At the r2SCAN+rVV10 level, SnP2N4 (Pna2_1, No. 33) shows a V/N of 12.7 Å³/atom.
At the r2SCAN+U level, FeLi3O4 (I-43m, No. 217) shows a V/N of 8.2 Å³/atom.
At the r2SCAN+rVV10 level, PaCsO3 (Pm-3m, No. 221) shows a V/N of 17.2 Å³/atom.
At the DFT (r2SCAN) level, Bi3AgY5 (P6_3/mcm, No. 193) shows a V/N of 27.3 Å³/atom.
At the hybrid DFT (HSE06) level, TiCu3AgS4 (P-43m, No. 215) shows a V/N of 19.2 Å³/atom.
At the r2SCAN+rVV10 level, SnTeO4F2 (P2_1/c, No. 14) shows a V/N of 11.8 Å³/atom.
At the DFT (r2SCAN) level, PtBa (Fm-3m, No. 225) shows a V/N of 32.6 Å³/atom. In experiments on PtBa (P63/mmc), the volume is 30.01 Å³/atom (293 K, diffraction).
According to DFT (r2SCAN), Tl5Zr8C6 (P2/m, No. 10) has a V/N of 18.4 Å³/atom.
According to DFT (r2SCAN), LiSi2BO6 (C2, No. 5) has a V/N of 10.6 Å³/atom. Experiment gives LiSi2BO6 (P21) a volume of 11.12 Å³/atom (diffraction).
According to DFT (r2SCAN), KLa8AlTi3Ta8O40 (P-1) has a V/N of 15.3 Å³/atom.
At the r2SCAN+rVV10 level, Sn3Cd4PbLi8Te16 (P-4m2, No. 115) shows a V/N of 32.5 Å³/atom.
According to r2SCANh, CoLi2O3 (C2/m, No. 12) has a V/N of 7.8 Å³/atom.